Simulation summary

Cd₂SSe in P3m1; PBE (remark: doubtful); mean electronic dielectric constant ε_∞: 7.095; long-wavelength refractive index n_∞ averaged over polarisation directions: 2.664 [measured: Cd2SSe (alloy, P63mc): refractive index = 2.35 (film, transmission)]
zinc blende cadmium sulfide in F4̄3m; PBE (remark: doubtful); mean electronic dielectric constant ε_∞: 6.243; long-wavelength refractive index n_∞ averaged over polarisation directions: 2.499 [measured: electronic permittivity = 5.27 (zincblende), refractive index = 2.5 (hawleyite, at 589 nm)]
yttrium orthoaluminate (YAlO₃) in R3̄c; PBEsol; mean electronic dielectric constant ε_∞: 4.286; long-wavelength refractive index n_∞ averaged over polarisation directions: 2.070; birefringence (n_e − n_o): -0.048 [measured: YAlO3 (Pnma): refractive index = 1.95 (single crystal, at 370 nm, Ce-activated), size of the birefringence = 0.017 (single crystal, at 589 nm); YAlO3 (orthorhombic distorted perovskite (Pbnm), Pnma): electronic permittivity = 3.7 (single crystal, along c, 300 K, spectroscopic ellipsometry)]
antiperovskite lithium oxychloride, under biaxial strain of +1.5% in the (111) plane; LDA; mean electronic dielectric constant ε_∞: 3.235